First-principles data

With DFT-PBE, we obtain for VO2 in Pmn2_1, orthorhombic an enthalpy of formation of -2.19 eV/atom. Measurements on VO2 (distorted TiO2 type, P21/c) find a formation enthalpy of -718 kJ/mol.

Calculations on U3O8 in Ama2, orthorhombic with r2SCAN+U yield a density of 8.32 g/cc and an energy relative to the most stable decomposition products of -11 meV atom⁻¹. When U3O8 (Amm2) is measured, the density is 8390 kg/m³.

With r2SCAN+U, we obtain for LiFe2O2(BO3) in P2/m, monoclinic (element: Li) an average Li binding energy of 4.87 eV/atom, an average potential vs. Li metal for complete Li removal of 4.87 V, a volume change upon lithium uptake relative to the lithium-free structure of 2.5 %, an E_hull of the fully Li-depleted phase (that phase excluded from the hull) of 176 meV atom⁻¹ and an average voltage for full Li extraction of 4.87 V.

With r2SCAN+rVV10, we obtain for PbCO3 in R3m a V/N of 12.8 Å^3/atom. In experiments on PbCO3 (Pnma), the volume is 13.54 Å³/atom (diffraction).

With r2SCAN+rVV10, we obtain for NbBr5 in C2/m an enthalpy of formation of -1.01 eV/atom. Experiment gives NbBr5 (phase not stated) a formation enthalpy of -133 kcal/mol (298 K).

With DFT (r2SCAN), we obtain for Ca2Pt3O8 in R-3m, rhombohedral a G-modulus of 47 GPa and an elastic modulus of 126 GPa.

With r2SCAN+U, we obtain for MnGeO3 ilmenite a density of 5.57 g/cc and an energy relative to the most stable decomposition products of -27 meV atom⁻¹. As measured, MnGeO3 (orthopyroxene, Pbca) has a density of 4.777 g/cm³ (calculated from lattice constants, X-ray diffraction).

Calculations on BaRuO3 in Cmcm with a test of r2SCAN+rVV10's magnetic order (no splitting calculated) yield an average altermagnetic spin splitting (HSE06) of 0.000 eV.

Calculations on CaZn7Fe2O10 in Cm, monoclinic with DFT (r2SCAN) yield an enthalpy of formation of -1.67 eV/atom.

With r2SCAN+rVV10, we obtain for KOH·3H2O in Cmm2, orthorhombic a density of 1.93 g/cc, an energy relative to the most stable decomposition products of 28 meV atom⁻¹ and a cohesive energy (E_coh) of 3.57 eV/atom.

Calculations on MgSiN2 in P4_12_12, tetragonal with hybrid DFT (HSE06) yield a calculated energy band gap of 4.94 eV. When MgSiN2 (Pna21) is measured, the band gap is 5.6 eV (X-ray emission and absorption).

Calculations on KTcCuH9 in Amm2, orthorhombic with DFT (r2SCAN) yield a calculated energy band gap of 2.65 eV.

With DFT (r2SCAN), we obtain for Mn6PtInN2 in Fm-3m, cubic a V/N of 13.0 Å^3/atom.

With DFT (r2SCAN), we obtain for Ni3Os2Ir4 in P4/mmm, tetragonal a bulk elastic modulus of 328 GPa.

With r2SCAN+U, we obtain for Co2Pt3O8 in R-3m, rhombohedral an enthalpy of formation of -0.81 eV/atom.

Calculations on SrLaMnN4 in P21/m with DFT (r2SCAN) yield an enthalpy of formation of -0.91 eV/atom.